We ran GFN1-xTB (tight binding) on Co1 Ni1 Si4 in C2/m ((010)-plane biaxial strain: -3%) and found that its strain energy is 15.27 meV atom⁻¹ and its ⟨σ∥⟩ (tension positive) is -6.047 GPa. We ran DFT (PBE) on K1 P1 Zn1 in P63/mmc ((0001)-plane biaxial strain: +1%) and found that its volume per atom is 25.1 Å^3/atom. In experiments on unstrained K1 P1 Zn1 (P63/mmc), the volume is 24.48 Å³/atom (diffraction). When demicheleite-(Br) (bismuth sulfobromide) in Pnma is calculated with r2SCAN+D3(BJ), the maximum first-shell bond length around sulfur is 2.727 Å. When AlN (aluminum nitride) (-4.5% uniaxial strain parallel to [11-20]) is calculated with MEAM (force field), the volume per atom is 10.3 Å^3/atom. Experimentally, unstrained AlN (P63mc) has a volume of 10.43 Å³/atom (diffraction). We ran MACE-MPA-0 (machine-learned potential) on ordered Na0.5Li0.5TaO3 in R3 and found that its elastic stiffness coefficient c44 is 65.38 GPa, its Poisson's ratio (Voigt–Reuss–Hill average) is 0.222, its longitudinal wave velocity of the polycrystalline aggregate is 5.348 km/s, its transverse sound velocity vt of the polycrystalline aggregate is 3.197 km/s and its Debye characteristic temperature from elastic data is 463.8 K. We ran DFT (PBE) on Ga3 Li1 in Pm-3m ((111)-plane biaxial strain: -2.4%) (remark: without LO-TO splitting) and found that its top zone-centre optical mode is 325 cm^-1. We ran hybrid DFT (HSE06) on a freestanding sheet of ordered WTe1.5S0.5 (remark: doubtful) and found that its electron affinity (EA) is 3.64 eV. We ran hybrid DFT (HSE06) on CuAu-ordered AgInSe2 in P-4m2 and found that its theoretical Eg^dir is 0.710 eV. When AgInSe2 (chalcopyrite, I-42d) is measured, the band gap is 1.2 eV (direct). When gamma-GaSe in R3m (+1.2% biaxial strain in the (0001) plane) is calculated with r2SCAN+D3(BJ), the lattice strain perpendicular to the (0001) planes is -0.811 %. When AsGa2AlN4 in Pm is calculated with DFT (PBEsol) (remark: doubtful), the hole effective mass (harmonic mean over directions) is 0.891 m_0. When ordered KBr0.5I0.5 in P4/mmm is calculated with BLYP (remark: without LO-TO splitting), the top zone-centre optical mode is 117 cm^-1. When Ge2 Nb1 O6 Sc1 in Amm2 ((001)-plane biaxial strain: -3%) is calculated with DFT (PBE), the volume per atom is 13.7 Å^3/atom. We ran WC on LiIr6P4 in P-6m2 and found that its electronic density of states near the Fermi level (within about 0.4 eV) is 0.406 states/eV per atom. We ran DFT (PBE) on Cu1 Zr1 in Cm ((100)-plane biaxial strain: +1%) and found that its a-axis lattice constant is 6.450 Å, its unit-cell edge length b is 8.365 Å, its cell length c is 5.464 Å, its density ρ is 7.263 g/cc, its average nearest-neighbor distance is 2.672 Å and its smallest first-neighbour distance of zirconium is 2.746 Å. In the lab, unstrained Cu1 Zr1 (amorphous, metallic glass) shows a density of 7.33 g/cm³. We ran DFT (PBE) on NaCl-type thallium iodide and found that its average high-frequency dielectric constant is 5.512. Measurements on TlI (Cmcm) find an electronic permittivity of 7.7 (square of refractive index, labelled sodium D line). When Si4 Ta1 Ti2 V1 in Pmm2 is calculated with DFT (PBEsol) (remark: doubtful: the k-mesh, or the interpolation on it, may be too coarse), the electronic density of states near the Fermi level (within about 0.2 eV) is 0.584 states/eV per atom.